DFT results

r²SCAN run on Pt₂Cu₅ (space group C2/c) finished: formation energy = -0.1 eV atom⁻¹
HSE run on monoclinic Pt₃Si finished: calculated band gap = 0.0 eV
BEEF-vdW run on Ba₂HfS₂Se₂ (space group I4/mmm), (100) slab, 12.3 Å thick film finished: electron affinity = 3.8 eV
HSE run on HfPt₂Au (space group P4/mmm), (110) slab, 12.2 Å thick film (remark: doubtful: it includes the strain energy of another functional's geometry) finished: surface energy = 1.4 J/m2
LDA run on PbSnTe2 (space group Amm2), sheet, 2 layers finished: calculated minimum vertical band gap = 0.636 eV
DD-r2SCANH run on K₂TiWN₄ (space group I-4), neutral Ti on the K site (site 1 of 2), 40-atom simulation cell (remark: doubtful) finished: calculated widest DOS gap near the Fermi level E_F = 1.805 eV
HISS run on Rh₈Co (space group I4/mmm), (001) slab, 3.7 Å thick film (remark: not the ground state; doubtful: it includes the strain energy of another functional's geometry) finished: surface energy = 1.7 J/m2
r²SCAN run on LaIrGeN, (100) film, with a thickness of about 10 Å, orientation given in the ordered crystal's own axes finished: DOS within ~0.2 eV of E_F = 0.331 states/eV per atom
r²SCAN run on KPbBi (space group P6₃mc), (10-10) slab, 12.1 Å thick film finished: surface energy = 0.5 J/m2
HSE run on Zr3CrAl2C2 (space group P3m1) finished: DOS within ~0.4 eV of E_F = 0.267 states/eV per atom, electron spin polarization in an energy window around E_F = -6.05 %, largest on-site spin moment = 2.489 μB
HSE06@PBE run on monoclinic aluminum niobate (space group C2/m) finished: calculated band gap = 5.6 eV
HSE run on Ca₂C₃ (space group Pnnm) finished: formation energy = -0.1 eV atom⁻¹
r2SCAN+rVV10 run on CsTaP₂O₈ (space group C2/m) (remark: doubtful) finished: electron band mass = 1.36 mₑ
r²SCAN run on LaPdSi (space group P63/mmc) finished: a-axis length = 4.239 Å, c-axis lattice parameter = 8.698 Å, density = 6.708 g cm⁻³, ⟨d_NN⟩ = 2.723 Å, minimum atomic pair distance r_min = 2.447 Å
GGA-PBEsol run on In₅AlAs₆ (space group C2), Ga incorporated on the Al sublattice, on 1 of 4 sublattice sites finished: calculated energy gap between occupied and unoccupied states = 0.000 eV
r²SCAN run on Cu₂Sb₂S₅, Sn incorporated on the Sb sublattice in a sheet, on 1 of 8 sublattice sites (remark: doubtful: the cells may differ in a second way, such as a distortion that only some of them made, so their differences needn't come from the stated change) finished: DOS within ~0.4 eV of E_F = 0.496 states/eV per atom
r²SCAN run on RbKMg2Bi2 (space group P4mm), neutral Rb vacancy, 24-atom cell finished: mean outward NN displacement Δr around the defect = -0.030 Å, greatest distance moved by any host atom = 0.143 Å
LDA run on ordered In₀.₇₅Ga₀.₂₅As₀.₆₂₅Sb₀.₃₇₅ (space group Pm), Si incorporated on the As sublattice (site 3 of 5), on 1 of 10 sublattice sites (remark: doubtful: it includes the strain energy of another functional's geometry) finished: energy of substitution = 1.1 eV
HSE12s run on Cu₂SiS₃ (space group Fdd2), (010) slab, 16.5 Å thick film finished: calculated minimum vertical band gap = 2.535 eV; vs measured: bulk Cu2SiS3 (Cc): band gap 2.56 eV (powder)
HSE run on Cr₃Au₅ (space group Cmmm) (remark: not the ground state) finished: calculated band gap = 0.0 eV
LDA run on MnBiS₂Br (space group C2/m), Cd incorporated on the Mn sublattice (next to 4 Br and 2 S), on 1 of 6 sublattice sites (remark: not the ground state) finished: total magnetization of the cell = 25 μB, largest on-site spin moment = 4.266 μB
LDA run on ordered Mg₀.₇₅Zn₀.₂₅O (space group Cm), Au incorporated on the Mg sublattice (site 1 of 3), on 1 of 12 sublattice sites (remark: doubtful: it includes the strain energy of another functional's geometry) finished: energy of substitution = 7.7 eV
vdW-DF3-opt2 run on zircon-type scandium vanadate (space group I4₁/amd), (110) slab, 9.6 Å thick film finished: calculated minimum vertical band gap = 2.634 eV; vs measured: bulk ScVO4 (I41/amd): optical gap 3.49 eV (77 K, lowest band of the luminescence excitation spectrum)
PET-MAD-S 1.6 (machine-learned potential) run on SrMg2Zn2In2 (space group R-3m) finished: elastic constant C44 = 30.06 GPa, VRH Poisson's ratio = 0.189, longitudinal wave velocity of the polycrystalline aggregate = 4.318 km s⁻¹, transverse wave speed c_T in a polycrystalline solid = 2.674 km s⁻¹, Debye temperature Θ_D from the average sound velocity = 304.2 K